When c-BN is calculated with DFT-PBEsol, the calculated minimum direct energy gap is 8.800 eV. In experiments on BN (hexagonal (layered), P63/mmc), the smallest direct gap is 6.42 eV (film, 300 K, photocurrent excitation spectroscopy).
When ZnSe [P63mc, no. 186] (at the lattice parameters of ZnS) is calculated with DD-r2SCANH, the calculated minimum direct energy gap is 3.586 eV. Experimentally, unstrained ZnSe (F-43m) has a band gap of 2.69 eV (direct).
We ran HLE16 on ordered Sr0.5Ca0.5BiO3 [R3, no. 146] (-2.25% (10-10) biaxial strain, out-of-plane dimension fixed) and found that its calculated minimum direct energy gap is 2.454 eV.
When alpha-Li3BN2 is calculated with DFT-HSE06, the calculated minimum direct energy gap is 5.267 eV.
When HfPt3S6Se2 [P3m1, no. 156] is calculated with rev-vdW-DF2, the calculated minimum direct energy gap is 0.802 eV.
When ordered Mg0.5Cd0.25Zn0.25Te [P-4m2, no. 115] ((110) plane strained biaxially by +3%) is calculated with WC, the calculated minimum direct energy gap is 1.335 eV.
We ran HSE06+D3 on ZrSe2Cl2 [P-1, no. 2] and found that its calculated minimum direct energy gap is 2.260 eV.
We ran DD-r2SCANH on RbCsMgCl4 [I4mm, no. 107] and found that its calculated minimum direct energy gap is 8.574 eV.
We ran DD-RSH-CAM on BeZnSTe [R3m, no. 160] (-0.8% axial strain in the [0001] direction) and found that its calculated minimum direct energy gap is 1.967 eV.
When Na3TeF [Pm-3m, no. 221] is calculated with DFT (LDA), the calculated minimum direct energy gap is 2.575 eV.
When ScO2 [C2/m, no. 12] (+3% uniaxial deformation along [100], cell otherwise fixed) is calculated with DFT-HSE06, the calculated minimum direct energy gap is 5.337 eV, the energy difference ΔE with respect to the unstrained lattice is 10.32 meV per atom and the uniaxial stress (+ tensile, − compressive) is 10.23 GPa.
We ran DFT-PBEsol on GeS2 [Fdd2, no. 43] (+1.6% uniaxial deformation along [010], cell otherwise fixed) and found that its calculated minimum direct energy gap is 2.412 eV.